DFT results

| crystal | space group | case | theory | remark | result | observed |
|---|---|---|---|---|---|---|
| indium monoselenide | - | free-standing 2D crystal, isotropic in-plane strain of -1.5% | PBE+D3(BJ)+SOC | - | valence band maximum below the vacuum level 6.0 eV | - |
| trigonal In₂GaAs₂Sb | P3m1 | cell parameters taken from In₂GaP₂Sb | LAK | - | near-Fermi-level density of states (DOS, window half-width ≈ 0.2 eV) 0.044 states/eV per atom | - |
| hexagonal IrCo₃ | P6̄m2 | +1% equibiaxial strain in (0001) | PBEsol | - | near-Fermi-level density of states (DOS, window half-width ≈ 0.2 eV) 1.266 states/eV per atom; mean Fermi velocity ⟨vF⟩ 2.607 10⁵ m/s; degree of spin polarisation around EF -3.25 %; largest local spin magnetic moment μ_spin 1.675 Bohr magnetons; energy relative to the unstrained structure 4.086 meV per atom; mean biaxial stress (tension positive) 5.387 GPa | - |
| hexagonal Er₃Co₁₁B₄ | P6/mmm | - | PBE | - | lattice constant a 5.000 Å; unit cell dimension c 9.719 Å | a = 5.022, c = 9.845 Å (Ce3Co11B4 type, 298 K) |
| monoclinic PbPdCo₂O₄ | P2/m | -1.5% [010] uniaxial strain | PBEsol | - | lattice constant a 4.899 Å; b-axis lattice constant 2.871 Å; unit cell dimension c 6.570 Å; theoretical density 9.183 g/cc; average distance from each atom to its closest neighbor 1.971 Å; smallest first-neighbour distance of oxygen 1.852 Å | - |
| AuAg2Cd | P3m1 | - | PBE | - | near-Fermi-level density of states (DOS, window half-width ≈ 0.2 eV) 0.299 states/eV per atom; mean Fermi velocity ⟨vF⟩ 11.01 10⁵ m/s; Drude plasma energy ħω_p averaged over directions 7.853 eV; intraband plasma frequency ωp (E ∥ ab) 7.838 eV; Drude plasma energy ħω_p along the c axis 7.882 eV; mean ρ0 × λ over crystal directions 10.10 10⁻¹⁶ Ω m² | - |
| monoclinic GeSiO₄ | C2 | -0.75% equibiaxial strain in (001) | PBEsol | - | lattice constant a 8.844 Å; b-axis lattice constant 4.998 Å; unit cell dimension c 8.452 Å; theoretical density 2.929 g/cc; average distance from each atom to its closest neighbor 1.687 Å; smallest first-neighbour distance of germanium 1.758 Å | - |
| hexagonal WTaCo₆ | P6̄m2 | at p = 20 GPa | PBE | - | lattice constant a 5.019 Å; unit cell dimension c 4.032 Å; theoretical density 13.56 g/cc; average distance from each atom to its closest neighbor 2.432 Å; average Ta-site bond length (12 nearest neighbors) 2.518 Å | - |
| PdPt2Te3 | Cmc21 | +2% biaxial strain in the (001) plane, other dimensions held | PBE | doubtful | energy relative to the unstrained structure 11.95 meV per atom | - |
| CdHgTe2 | P-4m2 | +2% biaxial strain in the (100) plane | SevenNet-0+D3(BJ) (machine-learned potential) | without LO-TO splitting | highest-frequency Γ mode without LO–TO splitting 143 cm⁻¹ | - |
| trigonal TlIn₂P₃ | P3m1 | +3% [11̄00] uniaxial strain | PBEsol | - | volume 26 Å3/atom | - |
| hexagonal WNb₃S₈ | P6̄m2 | (0001)-plane biaxial strain: +2%, cell clamped out of plane | PBE+D3(BJ) | - | average distance from each atom to its closest neighbor 2.465 Å; smallest first-neighbour distance of sulfur 2.446 Å; maximum distance from S to its first-shell neighbors 2.476 Å | - |
| hexagonal AuZn | P6₃/mmc | - | PBEsol | doubtful | near-Fermi-level density of states (DOS, window half-width ≈ 0.2 eV) 0.272 states/eV per atom; mean Fermi velocity ⟨vF⟩ 10.35 10⁵ m/s | - |
| anti-CdCl2-type cesium oxide | R3̄m | at p = 4 GPa | HSE06@PBE | - | calculated smallest direct gap 3.951 eV | Cs2O (R-3m) at ambient pressure: smallest direct gap = 2.2 eV (powder, 4.2 K, optical absorption) |
| rhombohedral CsPt₂Se₃ | R3̄m | (0001)-plane biaxial strain: +1%, cell clamped out of plane | PET-OMAD-S+D3(BJ) (machine-learned potential) | - | energy relative to the unstrained structure 1.540 meV per atom; mean biaxial stress (tension positive) 0.928 GPa | - |
| monoclinic BaSnN₂C₂S₂Cl₂ | Pm | - | HSE06@PBE | - | calculated smallest direct gap 3.696 eV | - |
| monoclinic Hf₂N₂O | C2/c | -2% equibiaxial strain in (001) | r2SCAN | - | lattice constant a 9.321 Å; b-axis lattice constant 5.276 Å; unit cell dimension c 5.766 Å; theoretical density 11.01 g/cc; average distance from each atom to its closest neighbor 2.056 Å; smallest first-neighbour distance of oxygen 2.100 Å | - |
| telluronevskite (Bi₃TeSe₂) | - | - | PBE+D3(BJ) | - | volume 31 Å3/atom | - |
| trigonal GaAl₂F₉ | P3̄m1 | - | PET-MAD-S 1.6 (machine-learned potential) | - | bulk modulus 129 GPa | - |
| rhombohedral ScInN₂ | R3̄m | - | PBE | - | average electron effective mass 0.71 m_e | - |
| rhombohedral PbSnS₃ | R3m | - | LDA | - | volume 23 Å3/atom | - |
| wurtzite AlN | P63mc | +2.4% uniaxial strain along [0001], other dimensions held | GW (G₀W₀@PBE) | - | calculated smallest direct gap 5.526 eV | unstrained AlN (2H, P63mc): band gap = 6.2 eV (direct) |
| trigonal SnGe₂Te₃ | P3̄m1 | +1.5% [112̄0] uniaxial strain | PBEsol | - | mean transverse strain ε_trans -0.393 % | - |
| thallium indium disulfide-II | - | +6.75% [0001]/[112̄0] shear strain | PBEsol | without LO-TO splitting | highest-frequency Γ mode without LO–TO splitting 274 cm⁻¹ | - |